Computed values

- In2GaAs3 (P3m1): PET-OMAD-S (machine-learned potential) mean atomic volume 26 Å^3/atom
- Al4PAs3 (R3m): LDA (remark: without LO-TO splitting) ω_max(Γ) 440 cm-1
- palladium ditelluride, two-dimensional structure: HSE06@PBE calculated Eg 1.9 eV
- Sr2Ga3Al5 (P2), at 3 GPa: PBEsol mean atomic volume 20 Å^3/atom
- CuAu-type In0.5Ga0.5P: GFN1-xTB (tight binding) mean atomic volume 24 Å^3/atom
- As2Mg3O2Pb2 (I4/mmm): PBEsol bulk elastic modulus 69 GPa
- Hg2Mg4Se5Te (P3m1): LDA (remark: doubtful: it includes the strain energy of another functional's geometry) formation energy per atom -0.9 eV per atom
- wurtzite indium(III) phosphide (P63mc): HSE06 calculated Eg 1.1 eV [lab value: InP (P63mc): band gap = 1.42 eV (nanostructure, 300 K, photoluminescence)]
- AgIrW2 (Pmm2): MACE-MPA-0 (machine-learned potential) mean atomic volume 16 Å^3/atom
- ordered Sn0.75Si0.75Ge0.5C (P3m1): rSCAN N(E) within ~0.4 eV of EF 0.130 states/eV per atom
- TiTaO4 (Cmmm): CHGNet 0.3.0 (machine-learned potential) mean atomic volume 11 Å^3/atom
- wurtzite zinc(II) selenide (P63mc): LDA formation energy per atom -0.7 eV per atom [lab value: ZnSe (zincblende, F-43m): formation enthalpy = -163.2 kJ/mol (300 K)]
- dhcp aluminium, P63/mmc before relaxation: PET-MAD-S 1.6 (machine-learned potential) mean atomic volume 16 Å^3/atom [lab value: Al (Fm-3m): volume = 16.41 Å³/atom (diffraction)]
- Cd6S7Zn (I-4m2): Stillinger-Weber (force field) shear modulus (VRH average) 38.15 GPa, polycrystalline Young's modulus (Hill) 95.55 GPa, C11 124.3 GPa, C12 29.44 GPa, C13 41.15 GPa, C33 106.6 GPa
- As4Li7Nb (C2/c): PET-OMat-S+D3(BJ) (machine-learned potential) bulk elastic modulus 44 GPa
- La2AuCuSe4 (Pma2), -3.6% biaxial strain in the (001) plane, other dimensions held: vdW-DF-C09 calculated direct gap Eg,dir 1.075 eV